With r2SCAN, we obtain for tetragonal Ni11Hf9 (space group I4/m, No. 87) a unit cell dimension a of 9.811 Å, a length of lattice vector c of 6.383 Å, a density of 12.17 g cm⁻³ and an average nearest-neighbor distance of 2.610 Å. In experiments on it, a = 9.79, c = 6.53 Å (XRD). Calculations on cubic WTl2Br6 (space group Fm-3m, No. 225) with r2SCAN yield a unit cell dimension a of 10.34 Å, a density of 6.438 g cm⁻³ and an average nearest-neighbor distance of 2.770 Å. With HSE06, we obtain for tetragonal Mg4Ca4Si3Ge (space group I4mm, No. 107) (+0.5% biaxial strain in the (001) plane) a unit cell dimension a of 6.234 Å, a length of lattice vector c of 14.58 Å, a density of 2.429 g cm⁻³, an average nearest-neighbor distance of 2.876 Å, a distance from magnesium to the closest atom in its first coordination shell of 2.764 Å and a largest Mg–ligand distance in the first coordination shell of 3.351 Å. Calculations on triclinic C4H20B4Cl2N2O6 (space group P-1, No. 2) (+2.4% uniaxial strain along [010]) with HSE06+D3 yield a unit cell dimension a of 5.198 Å, a unit-cell parameter b of 8.765 Å, a length of lattice vector c of 9.181 Å, a density of 1.408 g cm⁻³, an average nearest-neighbor distance of 1.152 Å and a distance from hydrogen to the closest atom in its first coordination shell of 0.981 Å. With r2SCAN, we obtain for tetragonal BePb2STe2 (space group I4/mmm, No. 139) (at 4.5 GPa) a unit cell dimension a of 4.419 Å, a length of lattice vector c of 16.73 Å, a density of 7.224 g cm⁻³, an average nearest-neighbor distance of 2.467 Å and a mean bond length between the Be site and its 6 nearest neighbours of 2.859 Å. With r2SCAN, we obtain for orthorhombic Ge5Si4C (space group Imm2, No. 44) (-3% biaxial strain in the (001) plane) a unit cell dimension a of 3.645 Å, a unit-cell parameter b of 3.688 Å, a length of lattice vector c of 27.43 Å, a density of 4.391 g cm⁻³, an average nearest-neighbor distance of 2.257 Å and a distance from germanium to the closest atom in its first coordination shell of 2.144 Å. With r2SCAN, we obtain for orthorhombic Pd5Ni5Ta2 (space group Pmmm, No. 47) (-1% uniaxial strain along [010]) a unit cell dimension a of 3.733 Å, a unit-cell parameter b of 3.810 Å, a length of lattice vector c of 11.35 Å, a density of 12.22 g cm⁻³, an average nearest-neighbor distance of 2.628 Å and a distance from tantalum to the closest atom in its first coordination shell of 2.560 Å. Calculations on monoclinic Pt3TaSe8 (space group C2/m, No. 12) (at 6 GPa) with r2SCAN+D3(BJ) yield a unit cell dimension a of 21.42 Å, a unit-cell parameter b of 3.637 Å, a length of lattice vector c of 6.334 Å, a density of 9.839 g cm⁻³, an average nearest-neighbor distance of 2.506 Å and a distance from selenium to the closest atom in its first coordination shell of 2.472 Å.